Calculated properties

- ScPrS3 (Pnma), (121) slab: DFT (r2SCAN) (remark: 4f levels left out) ionization potential (IP) 6.20 eV
- Rb2MgO2 (Ibam), (010) surface: r2SCAN+rVV10 ionization potential (IP) 2.21 eV
- CsYCdSe3 (Cmcm), (010) surface: r2SCAN+rVV10 ionization potential (IP) 3.33 eV
- CaHf$_2$MgO$_6$(0001) (R$\bar{3}$): DFT (r2SCAN) ionization potential (IP) 5.95 eV
- Sc$_2$Te$_3$ (scandium(III) telluride) (R$\bar{3}$m), (0001) slab: DFT (r2SCAN) ionization potential (IP) 5.68 eV
- ordered ZnSe$_{0.75}$S$_{0.25}$(11$\bar{2}$0) (R3m): DFT (r2SCAN) ionization potential (IP) 6.03 eV
- BaAl2Si2O8 (P-3), (0001) surface: DFT (r2SCAN) ionization potential (IP) 5.01 eV
- As$_2$Ca$_{10}$S$_7$(130) (Cmc2$_1$): DFT (r2SCAN) ionization potential (IP) 3.62 eV
- TlCu18In9Ga8O36 (P-3m1), (10-10) surface: DFT (r2SCAN) ionization potential (IP) 5.03 eV
- Cs$_2$La$_2$O$_{10}$Ti$_3$(100) (P2$_1$/c): DFT (r2SCAN) ionization potential (IP) 2.99 eV
- BaSe$_3$Si(001) (Pnma): DFT (r2SCAN) ionization potential (IP) 5.11 eV
- cuprite cuprous oxide(111): r2SCAN+U+rVV10 ionization potential (IP) 5.47 eV [measured: ionisation energy 5.54 eV (cuprite, simple cubic, (111) face, 300 K, photoemission with 6 eV laser light)]
- Lu2Ti3O7S2 (P21/m), (001) surface: DFT (r2SCAN) ionization potential (IP) 6.96 eV
- O$_7$Rb$_2$Ti$_2$Zr(001) (P2$_1$/m): DFT (r2SCAN) ionization potential (IP) 3.36 eV
- AgScHfO4 (Pmc21), (010) surface: DFT (r2SCAN) ionization potential (IP) 6.11 eV
- Ca$_3$MgO$_6$Zr(11$\bar{2}$0) (R$\bar{3}$c): DFT (r2SCAN) ionization potential (IP) 4.30 eV